DFT results

Compound; Symmetry; System; lab value; Method; Remark; Result
barium copper zinc arsenide BaCuZnAs2; I-4m2, no. 119; -; -; PBEsol; without LO-TO splitting; maximum zone-center phonon frequency (no LO-TO splitting) 199 1/cm
calcium vanadium oxide CaV2O6; C2/m, no. 12; -; -; TPSSh; -; computed energy gap 3.90 eV
barium hafnium sulfide BaHfS3; C2/m, no. 12; -; -; PET-OMAD-S (machine-learned potential); -; E_form -1.85 eV atom⁻¹
BaYPt2; P4/mmm; -; -; PBEsol; -; "lowest Γ-point phonon frequency excluding acoustic modes (imaginary reported as negative) 55.94 1/cm; phonon-induced electrical resistivity parallel to the basal plane at 300 K 12.30 μΩ cm; e-ph resistivity at 300 K (I ∥ c) 21.82 μΩ cm; λep 0.280; electron mean free path at 300 K 11.56 nm"
lanthanum copper sulfide LaCuS2; Pmma, no. 51; -; LaCuS2 (P21/c): volume = 20.86 Å³/atom (diffraction); MACE-MPA-0 (machine-learned potential); -; mean atomic volume 25.1 Å3/atom
AgSrIBr5; P1, no. 1; -; -; LDA; -; E_form -1.35 eV atom⁻¹
MnSr2TeO6; I4/m, no. 87; -; -; PBEsol; not the ground state; E_form -2.08 eV atom⁻¹
TiAuIn intermetallic; P63/mmc, no. 194; -; -; r²SCAN; doubtful: a missing or small moment may come from starting with too little spin, or none; electrical resistivity at 300 K 49.7 μΩ cm
Al2CO; R-3m, no. 166; -; -; MACE-MPA-0 (machine-learned potential); -; "arithmetic mean of the Voigt and Reuss shear moduli 82.84 GPa; VRH Young's modulus 215.8 GPa; elastic constant C11 309.5 GPa; elastic constant C12 162.0 GPa; elastic constant C13 84.05 GPa; elastic constant C33 363.1 GPa"
chromium aluminum germanide Cr6AlGe; Pm-3, no. 200; -; -; HSE06; without LO-TO splitting; maximum zone-center phonon frequency (no LO-TO splitting) 439 1/cm
ZrTiTa2Mo6; Amm2; -1% biaxial strain in the (001) plane; -; EAM (force field); -; "strain-induced change in total energy 3.981 meV atom⁻¹; mean in-plane normal stress in the tension-positive convention -3.913 GPa"
LaV2Si2C; P4/mmm; -; -; PBEsol; -; "density of states N(E) averaged over approximately EF ± 0.2 eV 0.605 states/eV per atom; arithmetic mean of the Voigt and Reuss shear moduli 115.3 GPa; VRH Young's modulus 279.0 GPa; elastic constant C11 344.8 GPa; elastic constant C12 84.86 GPa; elastic constant C13 81.51 GPa"
Hf5GeN8; R-3m, no. 166; -; -; LDA; -; computed energy gap 0.47 eV
zirconium carbide Zr2C; P-3m1, no. 164; in the Nb2C lattice; -; HSE06; without LO-TO splitting; maximum zone-center phonon frequency (no LO-TO splitting) 650 1/cm
CaMg2PdPt intermetallic; Cmcm, no. 63; -; -; PET-OMat-S (machine-learned potential); -; B0 65 GPa
In2PbBr6; R3; -; -; rVV10; -; mean atomic volume 35.5 Å3/atom